Simulation summary

Formula & Space group & System & Functional & Result & measured \\
\hline
BaIn$_2$ & #74 & -1.5% equibiaxial strain in (001) & DFT-r2SCAN & lattice constant a 5.198 Å; b-axis length 8.481 Å; c-axis lattice parameter 8.727 Å; D$_{calc}$ 6.335 g cm⁻³; mean nearest-neighbor separation 3.197 Å; shortest Ba nearest-neighbour distance 3.532 Å & - \\
Ba$_2$CuO$_2$F & #166 & - & DFT-r2SCAN & lattice constant a 4.224 Å; c-axis lattice parameter 25.07 Å; D$_{calc}$ 5.006 g cm⁻³; mean nearest-neighbor separation 2.235 Å; shortest Cu nearest-neighbour distance 1.790 Å; longest Cu–neighbour distance in the first coordination sphere 1.790 Å & - \\
rutile tin dioxide & - & +3.6% equibiaxial strain in (110) & DFT-r2SCAN & lattice constant a 4.816 Å; c-axis lattice parameter 3.316 Å; D$_{calc}$ 6.516 g cm⁻³; mean nearest-neighbor separation 2.084 Å; shortest Sn nearest-neighbour distance 2.047 Å; longest Sn–neighbour distance in the first coordination sphere 2.142 Å & unstrained SnO2 (cassiterite, P42/mnm): density = 7 g/cm³ (synthetic); unstrained SnO2 (rutile, P42/mnm): a = 4.736, c = 3.185 Å \\
LaNi2PC & Cmcm & - & DFT-r2SCAN & lattice constant a 3.827 Å; b-axis length 10.82 Å; c-axis lattice parameter 6.825 Å; D$_{calc}$ 7.032 g cm⁻³; mean nearest-neighbor separation 2.110 Å & - \\
ZrTiSi & #139 & +1.2% equibiaxial strain in (001) & DFT-r2SCAN & lattice constant a 3.824 Å; c-axis lattice parameter 14.66 Å; D$_{calc}$ 5.179 g cm⁻³; mean nearest-neighbor separation 2.731 Å; shortest Zr nearest-neighbour distance 2.792 Å; longest Zr–neighbour distance in the first coordination sphere 2.822 Å & - \\
Cu5Ga & Cmmm & -1% biaxial strain in the (001) plane & DFT-r2SCAN & lattice constant a 3.622 Å; b-axis length 10.58 Å; c-axis lattice parameter 3.711 Å; D$_{calc}$ 9.050 g cm⁻³; mean nearest-neighbor separation 2.517 Å; shortest Cu nearest-neighbour distance 2.493 Å & - \\
ordered Sn$_{0.75}$Si$_{0.25}$O$_2$ & #71 & - & DFT-r2SCAN & lattice constant a 6.139 Å; b-axis length 6.540 Å; c-axis lattice parameter 6.557 Å; D$_{calc}$ 6.462 g cm⁻³; mean nearest-neighbor separation 1.899 Å & - \\
Ti$_3$N$_2$O$_3$ & #63 & - & DFT-r2SCAN & lattice constant a 3.814 Å; b-axis length 9.748 Å; c-axis lattice parameter 9.832 Å; D$_{calc}$ 3.990 g cm⁻³; mean nearest-neighbor separation 1.956 Å & - \\
MgNiO$_2$ & #47 & -1.5% strain applied along the [001] axis & DFT-HSE06 & lattice constant a 2.969 Å; b-axis length 2.971 Å; c-axis lattice parameter 4.113 Å; D$_{calc}$ 5.264 g cm⁻³; mean nearest-neighbor separation 2.057 Å; shortest Mg nearest-neighbour distance 2.057 Å & - \\
CdSn$_2$Se$_2$Te & #156 & +3% equibiaxial strain in (0001) & DFT-r2SCAN & lattice constant a 4.416 Å; c-axis lattice parameter 10.02 Å; D$_{calc}$ 6.234 g cm⁻³; mean nearest-neighbor separation 3.006 Å; shortest Sn nearest-neighbour distance 3.033 Å; longest Sn–neighbour distance in the first coordination sphere 3.171 Å & - \\
HfSnO$_4$ & #141 & - & DFT-HSE06 & lattice constant a 6.765 Å; c-axis lattice parameter 6.800 Å; D$_{calc}$ 7.710 g cm⁻³; mean nearest-neighbor separation 1.955 Å & - \\
ZrSn$_2$S$_4$Se$_2$ & #156 & +1.5% strain applied along the [11$\bar{2}$0] axis & r2SCAN+D3(BJ) & lattice constant a 3.715 Å; c-axis lattice parameter 17.94 Å; D$_{calc}$ 4.718 g cm⁻³; mean nearest-neighbor separation 2.592 Å; shortest Se nearest-neighbour distance 2.670 Å; longest Se–neighbour distance in the first coordination sphere 2.700 Å & - \\
RuIn$_3$ & #136 & - & DFT-r2SCAN & lattice constant a 7.021 Å; c-axis lattice parameter 7.299 Å; D$_{calc}$ 8.224 g cm⁻³; mean nearest-neighbor separation 2.669 Å; shortest In nearest-neighbour distance 2.652 Å; longest In–neighbour distance in the first coordination sphere 2.784 Å & a = 6.995, c = 7.236 Å (powder X-ray diffraction) \\
Zr$_2$Co$_2$Ag & #71 & +0.75% equibiaxial strain in (001) & DFT-r2SCAN & lattice constant a 4.294 Å; b-axis length 5.317 Å; c-axis lattice parameter 7.304 Å; D$_{calc}$ 8.130 g cm⁻³; mean nearest-neighbor separation 2.454 Å; shortest Ag nearest-neighbour distance 2.657 Å & - \\
dry ice (carbon dioxide) & - & at 2 GPa & HSE06+D3 & lattice constant a 5.377 Å; D$_{calc}$ 1.880 g cm⁻³; mean nearest-neighbor separation 1.160 Å; shortest C nearest-neighbour distance 1.160 Å; longest C–neighbour distance in the first coordination sphere 1.160 Å & CO2 (C2 type, Pa-3) at ambient pressure: a = 5.63 Å; CO2 (solid, Pa-3) at ambient pressure: density = 1.56 g/cm³ (solid) \\
Cd2Hg2ZnTe5 & Imm2 & - & DFT-r2SCAN & lattice constant a 4.568 Å; b-axis length 4.572 Å; c-axis lattice parameter 32.49 Å; D$_{calc}$ 6.507 g cm⁻³; mean nearest-neighbor separation 2.788 Å & - \\